CaF2-type CoSi$_2$, substitutional Ge on the Si site, 12.5% Ge by revPBE (remark: doubtful: the k-mesh, or the interpolation on it, may be too coarse) → D(E) averaged from about 0.4 eV below to about 0.4 eV above E$_F$ 0.342 states/eV per atom
MoWN$_2$ in P6$_3$/mmc, neutral Mo vacancy, 32-atom cell, from the pure elements by PET-OMat-S (machine-learned potential) → energy of formation -0.04 eV
WSSe in C2/m, nanosheet, 2 layers by HSE06@PBE → calculated min. direct gap 1.967 eV; vs experiment: WSSe (alloy, P63/mmc): optical gap 1.77 eV (1 layer, micro-photoluminescence peak)
Ga$_2$Al$_3$AsSb$_4$ in Cm by PET-OMAD-S (machine-learned potential) → arithmetic mean of the Voigt and Reuss shear moduli 29.08 GPa, Hill-averaged Young's modulus 73.57 GPa, maximum phonon frequency at Γ (simulation cell) 330.8 cm^-1, mixing energy relative to Ga$_5$AsSb$_4$ and Al$_5$AsSb$_4$ in the Cm structure 6.106 meV per atom, ν$_{VRH}$ 0.265, empirically predicted hardness H$_V$ 4.392 GPa